DFT results

With DFT (PBE), we obtain for copper(I) vanadate (space group I-42m) (+1% uniaxial deformation along [100]) (remark: doubtful: the gap is so narrow that the bands may be crossed or inverted) a calculated direct gap Eg,dir of 0.258 eV. In experiments on Cu3VO4 (I-42m), the optical gap is 1.17 eV (roughly, at an unstated temperature, by diffuse reflectance, on a powder).

Calculations on InAlPSb (space group Pmm2) (using the InGaPSb cell parameters) with SevenNet-l3i5 (machine-learned potential) (remark: without LO-TO splitting) yield a maximum zone-center phonon frequency (no LO-TO splitting) of 367 cm^-1.

With DFT (r2SCAN), we obtain for scandium tantalate (space group Cmc21) (remark: doubtful) an orientationally averaged effective hole mass (harmonic average) of 1.690 m_e.

Calculations on LuCu6Al6 (space group Immm) (-0.8% biaxial strain in the (001) plane) with PET-OMat-S (machine-learned potential) yield an E(ε) − E(0) of 1.355 meV/atom and a half-trace of the in-plane stress tensor (compression negative) of -1.913 GPa.

With DFT (PBE), we obtain for an atomically thin sheet of HfZrAs2I2 (remark: doubtful) an electron affinity of 3.60 eV.

With DFT (r2SCAN), we obtain for TaMoC2 (space group R-3m) (+1.2% (10-10) biaxial strain) a calculated VBM–CBM gap of 0.00 eV.

With MACE-MPA-0 (machine-learned potential), we obtain for alpha-quartz GeO2 (space group P3221) a formation energy per atom of -1.79 eV/atom. When GeO2 (P3221) is measured, the formation enthalpy is -132.6 kcal/mol (hexagonal).

With DFT (r2SCAN), we obtain for AlSiGeNbO8 (space group I-4m2) an orientationally averaged effective hole mass (harmonic average) of 2.333 m_e.

Calculations on ordered Sn0.5Ge0.5S (space group Pmn21) (at 2 GPa) with rVV10 yield an a of 3.874 Å, a b-axis lattice constant of 10.90 Å, a lattice parameter c of 4.313 Å, a ρ_calc of 4.658 g/cm3, an average distance from each atom to its closest neighbor of 2.570 Å and a shortest center-to-vertex distance in the S coordination polyhedron of 2.466 Å.

With PBE0@PBE, we obtain for an atomically thin sheet of ordered In0.5Ga0.5S (+1% uniaxial strain along the shortest lattice vector) a calculated VBM–CBM gap of 3.29 eV.

Calculations on Zr3CN (space group R-3) (-3% biaxial strain in the (0001) plane, other dimensions held) with DFT (PBEsol) yield an average DOS within approximately ±0.2 eV of the Fermi level of 0.681 states/eV per atom, an E(ε) − E(0) of 41.54 meV/atom and a half-trace of the in-plane stress tensor (compression negative) of -16.09 GPa.

With MACE-MPA-0 (machine-learned potential), we obtain for Y2PTe2Se (space group P-3m1) an average volume per atom of 25.8 Å³ per atom.